GaAlAs2 [R3m], on the lattice of GaAlP2 by PBE => mean distance to the nearest neighbour 2.383 Å, mean distance from the As site to its 4 nearest neighbours 2.384 Å
La2HgPbSi2 [Imm2, No. 44], +1.5% axial strain along [100] at fixed cross-section by PBE => computed band gap 0.00 eV
ordered Li0.5Na1.5O [R-3m, No. 166] by PBEsol => density 1.643 g/cm³, mean distance to the nearest neighbour 1.975 Å, lattice constant a 6.950 Å, lattice constant c 7.821 Å, mean distance from the Na site to its 2 nearest neighbours 2.170 Å
ordered Ge0.5Si0.5O2 [F-43m, No. 216] by PBE => formation energy -2.10 eV/atom
Mg2TiGeO6 [R3] by MACE-MPA-0 (machine-learned potential) (remark: without LO-TO splitting) => highest zone-center phonon 684 cm-1
ZrO2 [P42/nmc] by mBJ (remark: doubtful) => hole mass (harmonic mean over directions) 1.504 m_e
InSn [Cmme, No. 67], external pressure of 1 GPa by PBE => lowest optical phonon at the zone centre (negative if imaginary) 18.83 cm⁻¹
Fe2Ni4GeSi [P4/mmm, No. 123], (001)-plane biaxial strain: +2%, cell clamped out of plane by LDA => computed band gap 0.00 eV
Ruddlesden–Popper Li2SrNb2O7 [Cmcm, No. 63] by PBE => computed band gap 1.83 eV
ordered Ga0.5Al1.5O3 [R3, No. 146], +1.6% equibiaxial strain in (0001) by PBE => hole mass (harmonic mean over directions) 2.019 m_e, energy relative to the unstrained cell 6.957 meV/atom, mean in-plane stress, positive in tension 7.853 GPa
FeCoPdNi [Pmm2, No. 25] by PBE => density 9.413 g/cm³, mean distance to the nearest neighbour 2.540 Å, lattice constant a 3.689 Å, lattice constant b 3.695 Å, lattice constant c 10.87 Å, mean distance from the Co site to its 12 nearest neighbours 2.562 Å
V2W2CN3 [Pmm2, No. 25], +2% equibiaxial strain in (001) by PBEsol => longest distance from W to its first shell of neighbours 2.176 Å, strain normal to the (001) plane -1.080 %
PbSb2O6-type SrSb2O6 [P-31m, No. 162], uniaxial [0001] strain of -2% by HSE06@PBE => computed smallest direct gap 4.871 eV
delta2-MoN, external pressure of 10 GPa by PBE => volume 9.8 Å³/atom [measured: MoN (P63mc) at ambient pressure: volume 10.01 Å³/atom (diffraction)]
CuPt-ordered GaAs0.5Sb0.5, uniaxial [0001] strain of -1% by PBEsol => volume 25.5 Å³/atom
YScAl2N4 [P2/m, No. 10] by PBEsol => electron effective mass 0.33 m_e
ordered Zr0.5Ti0.5O2 [R-3m, No. 166] by PBEsol => volume 10.0 Å³/atom
ZnSnN2 [P-6m2] by LDA => volume 14.2 Å³/atom
Te5Se7 [P1, No. 1], +1% equibiaxial strain in (001) by PBEsol => longest distance from Se to its first shell of neighbours 2.699 Å, strain normal to the (001) plane -1.290 %
TiNbGe2 [Cmmm, No. 65], -1.5% equibiaxial strain in (001) by PBEsol => density of states within about 0.2 eV of the Fermi level 0.526 states/eV per atom, mean Fermi velocity 4.267 10⁵ m/s, energy relative to the unstrained cell 3.959 meV/atom, mean in-plane stress, positive in tension -2.777 GPa
MoSeTe [P63mc, No. 186], external pressure of 4 GPa by GW (G0W0@LDA) (remark: doubtful) => computed smallest direct gap 1.667 eV
CdMnSe2 [Pm] by r2SCAN => lattice constant a 7.324 Å, lattice constant b 4.260 Å, lattice constant c 7.343 Å, density 5.000 g/cm³, mean distance to the nearest neighbour 2.566 Å, β of the conventional cell 109.4 °
MgHgI4 [P-4m2], +1.5% biaxial strain in the (001) plane by HSE06@PBE => computed band gap 2.65 eV
Ga2TiO5 [C2/c, No. 15], uniaxial [010] strain of +0.8% by PBE => electron effective mass 1.26 m_e
Ba3P [P63/mcm], at 6 GPa by LDA (remark: doubtful) => density of states within about 0.2 eV of the Fermi level 0.765 states/eV per atom
Al2InGaSe6 [R3, No. 146] by SevenNet-0+D3(BJ) (machine-learned potential) => volume 21.9 Å³/atom
Sc2GaAl3N6 [Cm, No. 8] by PBE => shortest distance from Al to its first shell of neighbours 2.001 Å, longest distance from Al to its first shell of neighbours 2.167 Å
YTl3 [Pm-3m], on the lattice of YIn3 by r2SCAN (remark: doubtful) => mean Fermi velocity 7.830 10⁵ m/s
stannite Cu2ZnSnS4, uniaxial [001] strain of +1.6% by revPBE+D3(BJ) => computed band gap 0.16 eV
MgMnO2 [P3m1, No. 156] by r2SCAN (remark: not the ground state) => formation energy -2.39 eV/atom
LiCuZrS3 [Cmcm, No. 63], +2.25% equibiaxial strain in (001) by PET-MAD-S 1.6+D3(BJ) (machine-learned potential) => volume 18.5 Å³/atom
MoO3 [Cmcm, No. 63], uniaxial [001] strain of +2.4% by rev-vdW-DF2 => longest distance from Mo to its first shell of neighbours 1.679 Å, mean transverse strain -1.131 %